Computed values

| Crystal | Space group | Case | Theory | Remark | Result | observed |
|---|---|---|---|---|---|---|
| TiO2(B) | C2/m | - | MACE-MPA-0 (machine-learned potential) | - | average volume per atom 12.3 Å3/atom | TiO2 (P42/mnm): volume = 10.39 Å³/atom (300 K, diffraction) |
| PdZnAl6 | Pmmm | Au substituting for Pd, 25% Au | WC | - | electronic density of states near the Fermi level (within about 0.4 eV) 0.338 states/eV per atom | - |
| AgGaTe2 | I-42d | Pb substituting for Ga, 1 in 8 | PBE | - | theoretical HOMO-LUMO gap 0.000 eV | - |
| WRuO4 | Cmmm | - | PBEsol | without LO-TO splitting | maximum zone-center phonon frequency (no LO-TO splitting) 771 1/cm | - |
| B4PN3 | - | 2D sheet | PBE | - | mean in-plane stiffness (2D Young's modulus) 209.6 N/m | - |
| Ge2Sb2Te5(010) surface | Cm | thickness t = 9.0 Å | PBEsol | - | average nearest-neighbor distance 2.809 Å; distance between the top and bottom atomic planes of the slab 6.578 Å; smallest interatomic separation 2.688 Å | - |
| SnGeSb4Te4Se4 | - | 2D sheet | PBE | - | EA 4.63 eV | - |
| CdHgTe2 | P3m1 | (11-20) surface, 9.2 Å film | LDA | - | ionization energy 5.42 eV | - |
| SiGe | Imm2 | Sb substituting for Ge, 1 in 16 | RPBE | doubtful: it includes the strain energy of another functional's geometry | ΔE_sub 0.80 eV | - |
| Ta5Al2C3 | R-3m | - | PBE | - | electronic density of states near the Fermi level (within about 0.4 eV) 0.252 states/eV per atom | - |
| W2NbS4Se2 | Cm | Cl_{S} defect (site 3 of 4), with 12.5% chlorine | GFN1-xTB (tight binding) | - | electronic density of states near the Fermi level (within about 0.4 eV) 0.274 states/eV per atom | - |
| InGaN2(11-20) surface | P3m1 | thickness t = 8.4 Å | vdW-DF2 | - | EA 4.92 eV | - |
| rutile-type ZrO2 | - | - | MACE-MPA-0 (machine-learned potential) | - | ΔH_f -3.48 eV atom⁻¹ | ZrO2 (phase not stated): formation enthalpy = -1080 kJ/mol (298 K) |
| Ni3Sn4 | C2/m | - | PBE | - | average volume per atom 18.3 Å3/atom | volume = 17.86 Å³/atom (diffraction) |
| YAl3F12 | Im-3m | - | SevenNet-l3i5 (machine-learned potential) | - | shear sound speed (polycrystalline) 4.009 km s⁻¹; θ_D^el 550.1 K | - |
| SrSnMoO6 | P312 | - | PBEsol | - | theoretical minimum vertical band gap 2.129 eV | - |
| NaH | I4/mmm | Ba_{Na} defect, doped at 1 in 16, biaxially strained by +1% in the (001) plane | PBE | - | cell parameter a 3.455 Å; unit-cell parameter c 4.983 Å; ⟨d⟩ from the doped site to its 6 NNs 2.625 Å; ΔV/V (per-atom volumes) 4.056 % | - |
| BaNbO3 | P63/mmc | Cs substituting for Ba (site 1 of 2), 1 in 6 | PBE | - | electronic density of states near the Fermi level (within about 0.4 eV) 0.244 states/eV per atom | - |
| B82-Zr2Al | P6_3/mmc | - | PBEsol | - | ΔH_f -0.37 eV atom⁻¹ | - |
| In3Ga2PAs4 | R3m | (11-20) surface, 6.3 Å film | PBE | - | ionization energy 5.01 eV | - |
| In6P3Sb2As | P31m | - | PBEsol | - | maximum zone-centre vibrational frequency of the computational cell 299.6 1/cm; mixing enthalpy with respect to P3m1 In2PAs and P3m1 In2PSb -0.812 meV/atom | - |
| GaAs | - | thin film exposing the (10-10) face, thickness ≈ 10 Å, N substituted for the outermost As | PBE | - | EA 4.49 eV | - |
| α-PtO2 | P6_3mc | 2D sheet, 4 layers thick | PBE+D3(BJ) | - | average nearest-neighbor distance 2.045 Å; thickness between the outermost atoms 14.68 Å; average layer spacing d_avg 4.262 Å | - |
| YSb | - | (001) film, about 9 Å thick | PBEsol | - | E_vac − E_F 3.99 eV | - |
| AlGa3B2P6 | Pm | - | PBE | - | ΔH_f -0.26 eV atom⁻¹ | - |
| BaSi | - | thin film exposing the (100) face, thickness ≈ 8 Å, Sr substituted for the outermost Ba | PBE | - | electronic density of states near the Fermi level (within about 0.2 eV) 0.765 states/eV per atom | - |
| AlInGa4As6 | C222 | - | PET-MAD-S 1.6 (machine-learned potential) | - | average volume per atom 23.7 Å3/atom | - |
| Cd4Zn4S6TeSe | Fmm2 | - | HSE06@PBE | - | theoretical energy gap 1.61 eV | - |
| CaAl2Si2 | - | thin film exposing the (11-20) face, thickness ≈ 8 Å, Mg substituted for the outermost Ca | optB88-vdW | doubtful: the gap is so narrow that the bands may be crossed or inverted | theoretical minimum vertical band gap 0.279 eV | - |
| Hf2ZrC3 | P-3m1 | - | PBEsol | - | electronic density of states near the Fermi level (within about 0.2 eV) 0.145 states/eV per atom | - |
| NaYF4(11-20) surface | R-3m | thickness t = 7.7 Å | PBE | - | EA 1.29 eV | - |
| SnSiGe2 | Pmn21 | (100) surface, 8.2 Å film, hydrogen-capped | PBEsol | - | slab thickness between the outermost non-H nuclei 6.300 Å; shortest distance between non-H atoms 2.383 Å | - |